crystal, symmetry, case, theory, remark, result, experimental value
LaGa2, "P6/mmm, No. 191", -, LDA, -, volume per atom 22.6 A^3/atom, volume = 23.71 Å³/atom (diffraction)
SiGe, Pmna, +1.5% shear strain between [100] and [010], B3PW91, -, computed E_g (direct) 1.607 eV, -
cadmium diarsenide, "I4122, No. 98", "biaxial ε_∥ = +3%, (001) plane", PBE0, -, computed band-gap energy 1.59 eV, "unstrained CdAs2 (I4122): band gap = 1.0 eV (approximate value, crystalline)"
SiSn, "C2/c, No. 15", "biaxial ε_∥ = +1%, (001) plane", MACE-MPA-0 (machine-learned potential), -, energy difference ΔE with respect to the unstrained lattice 1.222 meV atom⁻¹; ⟨σ_∥⟩ (tension positive) 0.709 GPa, -
InGa3N4, "Pm-3m, No. 221", -, GGA-PBE, -, polycrystalline longitudinal sound velocity 6.811 km/s; S-wave velocity of the polycrystalline material 3.974 km/s; Debye characteristic temperature from elastic data 594.7 K, -
YCu2GaO4, "P-3m1, No. 164", -, GGA-PBEsol, doubtful, ε(0) 12.2, -
Pb2NbTiO6, "P4/mmm, No. 123", -, LDA, -, ρ 8.747 g/cm^3; mean nearest-neighbor separation 2.114 angstrom; unit-cell edge length a 3.955 angstrom; unit cell dimension c 7.903 angstrom; average of the 6 shortest interatomic distances from the Nb site 1.984 angstrom, -
LiFeMn2O6, R3, -, SevenNet-l3i5 (machine-learned potential), -, K_0 130 GPa, -
TaNbN, P4/nmm, -, SevenNet-0 (machine-learned potential), without LO-TO splitting, top zone-centre optical mode 430 1/cm, -
Li7Pb2, "Cmmm, No. 65", -, r²SCAN, -, unit-cell edge length a 10.03 angstrom; lattice constant b 13.95 angstrom; unit cell dimension c 4.759 angstrom; ρ 4.619 g/cm^3; mean nearest-neighbor separation 2.780 angstrom; minimum first-shell distance around Li 2.719 angstrom, Li7Pb2 (P321): density = 4.6 g/cm³
ZrTaN2, P-6m2, -, MACE-MPA-0 (machine-learned potential), -, formation energy per atom -1.42 eV per atom, -
MgZn2O3, "P-3m1, No. 164", -, MACE-MPA-0 (machine-learned potential), -, volume per atom 10.0 A^3/atom, -